layered MnLi₂O₃ (C2/m), +3% biaxial strain in the (001) plane by LDA => net spin moment 0.0 μB per atom
SnZnTi₄C₂ (P6̄m2) by PBEsol => formation energy -0.7 eV/atom
WZr₂HfC₄ (Cm) by PBEsol => DOS within ~0.2 eV of EF 0.296 states/eV per atom
Ag₇Li (Fm3̄m), +1.5% shear strain between [001] and [110] by LDA => average nearest-neighbor distance 2.800 Å, shortest center-to-vertex distance in the Ag coordination polyhedron 2.800 Å, largest Ag–ligand distance in the first coordination shell 2.829 Å
gallium nitride, 2D form by PBE => calculated electronic band gap 2.2 eV
Sn₃SrBa₂O₉ (Pmmm), on the lattice of Ba2SrTi3O9 by PBE => calculated minimum vertical band gap 2.492 eV
Bi6Se2Te7 (C2/m) by rev-vdW-DF2 => hole effective mass (harmonic mean over directions) 0.114 m_0
SnGeS₂Se₂, 2D form by r2SCAN (remark: doubtful) => ionisation energy 6.1 eV
manganese metagermanate ilmenite, -2% uniaxial strain along [0001] by PET-OMat-S (machine-learned potential) => strain-induced change in total energy 2.685 meV per atom, uniaxial stress σ (positive in tension) -3.878 GPa
MoV₅N₆ (P6̄m2) by PBE (remark: doubtful: it includes the strain energy of another functional's geometry) => formation energy -1.1 eV/atom
MgCo6P4 (P-6m2) by PBEsol => volume per atom 11 Å³ per atom [lab value: volume = 11.62 Å³/atom (diffraction)]
CrVP₈ (C2) by PBEsol => volume per atom 15 Å³ per atom
AlGaN₂ (P3m1), +3% biaxial strain in the (0001) plane by vdW-DF2 => average electron effective mass 0.23 m_0
TlYBr₄ (Cmmm) by LDA => volume per atom 35 Å³ per atom
MgZnSnSiO6 (R3) by rigid-ion Morse (force field) => Voigt–Reuss–Hill shear modulus 74.37 GPa, Young's modulus E in the Hill approximation 194.2 GPa, elastic modulus C11 330.2 GPa, elastic modulus C12 143.4 GPa, elastic modulus C13 78.50 GPa, elastic modulus C33 265.2 GPa
alpha-quartz silica (P3₁21), -2.4% biaxial strain in the (0001) plane by Tersoff (force field) => volume per atom 13 Å³ per atom [lab value: unstrained SiO2 (P3121): volume = 12.58 Å³/atom (diffraction)]
Ni₃PdCo₂ (P3m1), -1.5% biaxial strain in the (0001) plane by PBEsol => volume per atom 11 Å³ per atom
VCaAsO₆ (Cm) by LDA (remark: doubtful) => hole effective mass (harmonic mean over directions) 6.154 m_0
PbHgSe2 (P3m1) by rVV10 (remark: without LO-TO splitting) => highest optical phonon frequency at Γ 161 cm-1
strontium titanate (Amm2) by PBEsol => density 5.137 g cm⁻³, average nearest-neighbor distance 2.077 Å, a 3.897 Å, b-axis length 5.516 Å, length of lattice vector c 5.518 Å, d_min(Ti–any atom) 1.910 Å [lab value: SrTiO3 (isometric, Pm-3m): density = 5.13 g/cm³ (single crystal)]
copper by PBE (remark: doubtful) => speed of sound (longitudinal, polycrystalline) 5.005 km s⁻¹, transverse wave speed cT in a polycrystalline solid 2.440 km s⁻¹, Debye temperature (elastic) 357.8 K [lab value: longitudinal speed of sound = 5010 m/s, or 5.01 km/s (298 K, rolled), transverse speed of sound = 2300 m/s (298 K), Debye temperature = 343 K (fcc)]
Ti2Mn2GaC3 (P63/mmc) by PBE => maximum local spin moment 1.790 Bohr magnetons
SnZnMn₆C₂ (P4/mmm) by MACE-MPA-0 (machine-learned potential) => volume per atom 12 Å³ per atom
ZrTa₂HfSi₄ (Pmm2), -1% biaxial strain in the (001) plane by PBEsol => calculated electronic band gap 0.0 eV